With revPBE+D3(BJ), we obtain for the point defect Ga(Al) (next to 4 As) in ordered AlP0.5As0.5 in R3m (substituted fraction x = 1/16) a calculated maximum bandgap in the neighbourhood of the Fermi energy of 1.397 eV and a calculated energy gap between occupied and unoccupied states of 1.397 eV. Calculations on Y4Sc2In2SN7 in Cm (near pair) with DFT (PBEsol) yield a calculated maximum bandgap in the neighbourhood of the Fermi energy of 0.297 eV and a calculated energy gap between occupied and unoccupied states of 0.000 eV. Calculations on Ge6SeTe5 in Cm with DFT (r2SCAN) yield a calculated maximum bandgap in the neighbourhood of the Fermi energy of 0.585 eV and a calculated energy gap between occupied and unoccupied states of 0.585 eV. With HSE03, we obtain for NaLiTaNbO6 in R3 a calculated maximum bandgap in the neighbourhood of the Fermi energy of 4.460 eV and a calculated energy gap between occupied and unoccupied states of 4.460 eV. With HSE06@PBE, we obtain for the neutral point defect v(S) (site 2 of 6) in MgCd4ZnS6 in P3m1 (supercell size: 36 atoms) a calculated maximum bandgap in the neighbourhood of the Fermi energy of 2.475 eV and a calculated energy gap between occupied and unoccupied states of 2.475 eV. With DFT (PBE), we obtain for the point defect F(O) in zirconia (ZrO2) in Ccce (biaxial ε∥ = +1.5% on (110), 25% F) (remark: doubtful: the moment doesn't fit the electron count, so bands are partly filled on this k-mesh) a calculated maximum bandgap in the neighbourhood of the Fermi energy of 3.496 eV and a calculated energy gap between occupied and unoccupied states of 0.000 eV. As measured, undoped ZrO2 (phase not stated) has a band gap of 5.8 eV (indirect). Calculations on PbCdBr4 in P2/m with HSE06@PBE yield a calculated maximum bandgap in the neighbourhood of the Fermi energy of 3.543 eV and a calculated energy gap between occupied and unoccupied states of 3.543 eV. With DFT (PBEsol), we obtain for IGZO (InGaZnO4) in R3m a calculated maximum bandgap in the neighbourhood of the Fermi energy of 0.942 eV and a calculated energy gap between occupied and unoccupied states of 0.942 eV. Measurements on InGaZnO4 (R-3m) find a band gap of 3.5 eV (single crystal). With PBE0, we obtain for ordered W0.5Mo0.5S1.5Se0.5 in P3m1 a calculated maximum bandgap in the neighbourhood of the Fermi energy of 1.968 eV and a calculated energy gap between occupied and unoccupied states of 1.968 eV. Calculations on the neutral point defect v(Ga) in 2H-gallium phosphide (-1.5% biaxial strain in the (0001) plane, 36-atom supercell) with DFT (PBE) yield a calculated maximum bandgap in the neighbourhood of the Fermi energy of 1.333 eV and a calculated energy gap between occupied and unoccupied states of 0.000 eV. In the lab, GaP (P63mc) shows a band gap of 2.19 eV (nanostructure, film, 10 K, photoluminescence excitation). With HSE06+D3(BJ), we obtain for ordered InSe0.5S0.5 in P-6m2 a calculated maximum bandgap in the neighbourhood of the Fermi energy of 1.277 eV and a calculated energy gap between occupied and unoccupied states of 1.277 eV. With DFT (PBE), we obtain for a 2D sheet of SnPbSSe a calculated maximum bandgap in the neighbourhood of the Fermi energy of 1.282 eV and a calculated energy gap between occupied and unoccupied states of 1.282 eV.